Computed values

HSE06 run on CrGaO3 [C2/m, #12] finished: E_form = -2.17 eV per atom
PBEsol run on vanadium diantimonide [I4/mcm, #140] finished: volume per atom = 19.5 Å^3/atom [expt.: volume 20.18 Å³/atom (293 K, diffraction)]
the study of doping limits (r2SCAN+rVV10, against HSE06's band edges) run on Sb2Se3 [C2/m] finished: p-type Fermi level limit above Ev = -0.19 eV, n-type Fermi-level limit below EC = 0.07 eV
HSE06 run on In4Ga3O13As [R-3, #148] finished: calculated VBM–CBM gap = 3.37 eV
RPBE run on MnSn2 [I4/mcm], (110) surface, slab: large finished: RPBE ΔE_ads(*H) = -0.20 eV
rev-vdW-DF2 run on Sn4O7(NO3)2 [P21] finished: volume per atom = 13.0 Å^3/atom
HSE06+D3 run on GaScTeS2 [P-3m1, #164] finished: volume per atom = 24.0 Å^3/atom
r2SCAN+rVV10 run on Sc6PtCaI12 [R-3, #148] finished: shear modulus = 16 GPa, Young's modulus = 40 GPa